Computed values

Q: What does SCAN give for KInS2 (R3m, #160)?
A: The calculated band gap is 2.5 eV.

Q: What does B3LYP give for Ta4Rh4Ga2BiSb (I-4)?
A: The calculated band gap is 1.7 eV.

Task: estimate the DFT (LDA) result for AuAg2Sn (I-4m2, #119).
Answer: calculated band gap 0.0 eV

Q: What does QSGW give for rutile SnO2 (P4_2/mnm, #136) (under biaxial strain of -0.75% in the (100) plane)?
A: The calculated band gap is 4.0 eV.
Experimentally, unstrained SnO2 (rutile, P42/mnm) has a band gap of 3.5 eV.

Q: What does rVV10 give for Bi3InS6 (R3m) (+3% biaxial strain in the (0001) plane)?
A: The calculated band gap is 0.4 eV.

Q: What does DFT-HSE06 give for In2Ga3As4Bi (I-4m2, #119)?
A: The calculated band gap is 0.0 eV.

Q: What does DD-r²SCANH give for YBiS3 (P2_1/m, #11)?
A: The calculated band gap is 1.8 eV.

Task: estimate the HLE17 result for InAl4As4Bi (R3m, #160) (remark: doubtful: the gap is so narrow that the bands may be crossed or inverted).
Answer: calculated band gap 0.1 eV

Task: estimate the DFT-HSE06 result for PdFeOTe (P4/nmm) (remark: doubtful: it relaxed to a cell whose proportions differ from the given one's by over 8%).
Answer: calculated band gap 0.0 eV

Q: What does DFT-HSE06 give for Ruddlesden-Popper Sr2TiO4 (under biaxial strain of +1% in the (110) plane)?
A: The calculated band gap is 3.5 eV.
Experimentally, unstrained Sr2TiO4 (I4/mmm) has a band gap of 3.52 eV (powder, 295 K, diffuse reflectance).

Task: estimate the DFT-PBEsol result for InVSe2 (P-6m2, #187) ([0001]–[1-100] shear strain: +0.75%).
Answer: calculated band gap 0.0 eV

Q: What does DFT-HSE06 give for ordered Ga0.5Al0.5BP2 (Amm2, #38) (fixed GaAlB2As4 cell)?
A: The calculated band gap is 1.7 eV.

Task: estimate the DD-RSH-CAM result for BaTiP2S8 (P-3, #147).
Answer: calculated band gap 1.8 eV

Q: What does vdW-DF-cx give for ScInN2 (R-3m) (+0.75% biaxial strain in the (0001) plane)?
A: The calculated band gap is 1.1 eV.

Task: estimate the DFT-HSE06 result for CaCuO2 (P4/mmm) (+1% uniaxial strain along [100]).
Answer: calculated band gap 0.0 eV
As measured, unstrained CaCuO2 (P4/mmm) has a band gap of 1.5 eV.

Task: estimate the GW (G₀W₀@HSE06) result for AlSbO4 (Cmcm, #63).
Answer: calculated band gap 4.2 eV

Task: estimate the DFT-HSE06 result for Te (P3_121, #152) (under uniaxial strain of -0.5% in the [0001] direction).
Answer: calculated band gap 1.1 eV
In the lab, unstrained Te (P3121) shows a band gap of 0.33 eV (bulk).

Task: estimate the DFT-r2SCAN result for Sr6AsN (C2/m, #12) (under uniaxial strain of -3% in the [100] direction).
Answer: calculated band gap 0.0 eV

Q: What does DFT-PBEsol give for MnPt3Ga2 (P-3m1, #164) (remark: not the ground state)?
A: The calculated band gap is 0.0 eV.

Task: estimate the DFT-HSE06 result for HfSi2GeO8 (Cmmm, #65).
Answer: calculated band gap 5.1 eV

Task: estimate the SCAN result for SrPb3Se4 (Cmmm, #65).
Answer: calculated band gap 0.9 eV

Q: What does HISS give for LiTaS3 (R3c, #161)?
A: The calculated band gap is 1.9 eV.

Task: estimate the TASK result for ZnHfO3 (R-3, #148).
Answer: calculated band gap 5.8 eV

Q: What does DFT-HSE06 give for RbCdIrBr4Cl2 (C2, #5) (under biaxial strain of +3.6% in the (100) plane, other dimensions fixed)?
A: The calculated band gap is 3.3 eV.

Q: What does DFT-HSE06 give for WNb4 (C2/m)?
A: The calculated band gap is 0.0 eV.

Task: estimate the DFT (LDA) result for Bi2S2Se (C2/m).
Answer: calculated band gap 0.6 eV

Q: What does DFT-r2SCAN give for V2CoC (R3m, #160) (fixed V2IrC cell) (remark: doubtful)?
A: The calculated band gap is 0.0 eV.

Q: What does WC give for CsAgS (P-6m2, #187)?
A: The calculated band gap is 0.4 eV.

Task: estimate the DFT (LDA) result for AsSeCl (P3m1, #156) (under biaxial strain of -1.5% in the (0001) plane).
Answer: calculated band gap 1.0 eV

Task: estimate the DFT-HSE06 result for ordered ZnS0.2Se0.8 (R3m, #160).
Answer: calculated band gap 2.4 eV
In the lab, ZnS0.2Se0.8 (P63mc) shows a band gap of 2.84 eV (nanostructure, UV-vis absorption edge).

Task: estimate the HSE12s result for LaRu2GeSi (I4mm, #107).
Answer: calculated band gap 0.0 eV

Task: estimate the evGW0@r²SCAN result for GaBNP (Pmc2_1, #26) (-3.6% axial strain along [100] at fixed cross-section).
Answer: calculated band gap 1.4 eV